Calculated properties

Task: estimate the r2SCAN result for Ba<sub>2</sub>Ge<sub>3</sub>PdZn<sub>4</sub> (space group P-4m2).
Answer: electrons per atom (filled shells, Ba 5p) 6.0, band centre from the Fermi level (filled shells, Ba 5p) -13.49 eV, electrons per atom (filled shells, Pd 4d) 9.6, band centre from the Fermi level (filled shells, Pd 4d) -2.80 eV, electrons per atom (filled shells, Zn 3d) 10 and band centre from the Fermi level (filled shells, Zn 3d) -7.45 eV

Q: What does HSE06 give for AcBrLa<sub>2</sub>O<sub>4</sub> (space group P4/mmm)?
A: The computed least direct gap is 4.07 eV, the computed band gap with spin-orbit coupling is 3.71 eV and the computed least direct gap with spin-orbit coupling is 3.93 eV.

Q: What does r2SCAN shifted to the HSE06 gap give for AlBaF<sub>7</sub>Zn (space group P2<sub>1</sub>/c)?
A: The refractive index at 589 nm (at 30° from a) is 1.48, the refractive index at 589 nm (at 35° from c) is 1.49 and the refractive index at 589 nm (along b) is 1.49.

Task: estimate the r2SCAN result for CaNi<sub>2</sub>Zn<sub>9</sub> (space group P6/mmm).
Answer: wavelength (dip in reflectance) 650 nm and reflectance (dip in reflectance) 56 %

Task: estimate the r2SCAN+U result for Ca<sub>2</sub>IrMnO<sub>6</sub> (space group P2<sub>1</sub>/m).
Answer: site moments (Mn) 3.36 μB and site moments (Ir) -0.75 μB

Q: What does r2SCAN+rVV10 shifted to the HSE06 gap give for F<sub>5</sub>N<sub>2</sub>Nb (space group Imm2)?
A: The refractive index at 589 nm (along a) is 1.61, the refractive index at 589 nm (along b) is 1.54 and the refractive index at 589 nm (along c) is 1.44.

Q: What does r2SCAN give for Mn5GaS8 (space group F-43m)?
A: The plasma frequency is 1.82 eV, the rms Fermi velocity is 2.47 ×10⁵ m/s, the resistivity times mean free path is 38.1 ×10⁻¹⁶ Ω m² and the spin polarisation of current is 99 %.

Task: estimate the r2SCAN result for AgO<sub>8</sub>S<sub>2</sub>Sr (space group P-1).
Answer: mean Bader basin volume (Ag) 15.5 Å³, mean Bader basin volume (Sr) 16.9 Å³, mean Bader basin volume (S) 3.5 Å³ and mean Bader basin volume (O) 14.0 Å³

Q: What does r2SCAN give for F<sub>12</sub>K<sub>6</sub>Tl (space group R-3)?
A: The net moment is 0.16 μB/atom.

Q: What does r2SCAN give for Cu<sub>3</sub>Fe (space group R-3m)?
A: The interband ε2 (3 eV) is 10 and the interband ε2 (5 eV) is 6.2.

Q: What does r2SCAN+SOC give for Rb2TeI6 (space group Fm-3m)?
A: The r2SCAN gap with the coupling is 1.19 eV.
In the lab, Rb2TeI6 (P4/mnc) shows an optical gap of 1.46 eV (300 K, diffuse reflectance).

Task: estimate the r2SCAN result for Ba2AgAu4In3 (space group P-4m2).
Answer: density 9.65 g/cm³